Simulation summary

According to DD-r2SCANH, Br6KNa2Sc in No. 146 has a calculated widest gap near the Fermi level of 6.689 eV and a calculated gap between filled and empty levels of 6.689 eV. According to r2SCAN+rVV10, a silicon-for-zinc substitution in kesterite-type Cu2S4SnZn (1 in every 4 substituted) has a calculated widest gap near the Fermi level of 0.390 eV and a calculated gap between filled and empty levels of 0.000 eV. According to DFT-r2SCAN, a neutral gallium vacancy (site 3 of 3) in AsGaInP in No. 6 (24-atom host supercell) has a calculated widest gap near the Fermi level of 0.687 eV and a calculated gap between filled and empty levels of 0.000 eV. At the DD-r2SCANH level, a neutral selenium vacancy (site 1 of 5) in SSe7Zn8 in No. 1 (32-atom host supercell) shows a calculated widest gap near the Fermi level of 2.876 eV and a calculated gap between filled and empty levels of 2.876 eV. At the DFT-HSE06 level, a neutral manganese self-interstitial in HgMnO3 in No. 148 (30-atom host supercell) (remark: doubtful: the moment doesn't fit the electron count, so bands are partly filled on this k-mesh) shows a calculated widest gap near the Fermi level of 1.500 eV, a calculated gap between filled and empty levels of 0.000 eV, a net spin moment of the cell of 4.249 μB and a largest spin moment on one atom of 4.478 μB. At the DFT-HSE06 level, CaGeSr in No. 157 shows a calculated widest gap near the Fermi level of 0.212 eV and a calculated gap between filled and empty levels of 0.212 eV. At the HSE06+D3(BJ) level, a neutral Se vacancy (next to 2 Hf and 1 Zr) in HfZrSe3Te in C2/m (36-atom cell) (remark: doubtful: the moment doesn't fit the electron count, so bands are partly filled on this k-mesh) shows a calculated widest gap near the Fermi level of 0.468 eV, a calculated gap between filled and empty levels of 0.000 eV, a net spin moment of the cell of 0.501 μB and a largest spin moment on one atom of 0.057 μB. According to DFT-r2SCAN, Pb substituting for In (site 2 of 3) in In3Al4As5Sb2 in Cm (1 in 9) has a calculated widest gap near the Fermi level of 0.203 eV and a calculated gap between filled and empty levels of 0.000 eV. According to HSE06+D3(BJ), a titanium-for-antimony substitution in tetradymite-type Sb2SeTe2 (1 in every 14 substituted) (remark: doubtful) has a calculated widest gap near the Fermi level of 0.393 eV and a net spin moment of the cell of 1 μB. Experiment gives undoped Sb2SeTe2 (R-3m) a band gap of 0.34 eV (296 K, optical transmission). At the HSE06+D3(BJ) level, Br3Cl3Zr2 in No. 189 (remark: doubtful: the cell isn't fully relaxed) shows a calculated widest gap near the Fermi level of 1.720 eV and a calculated gap between filled and empty levels of 1.010 eV. According to MN12-SX, a cadmium-for-magnesium substitution in chalcopyrite MgP2Si in No. 122 (1 in every 16 substituted) has a calculated widest gap near the Fermi level of 2.026 eV and a calculated gap between filled and empty levels of 2.026 eV. Experiment gives undoped MgP2Si (chalcopyrite, I-42d) a band gap of 2.34 eV (UV-vis-NIR transmittance). At the HSEsol level, a tellurium-for-sulfur substitution (site 1 of 3) in a sheet of Pt2S3Se (x_Te = 16.7%) shows a calculated widest gap near the Fermi level of 1.913 eV and a calculated gap between filled and empty levels of 1.913 eV.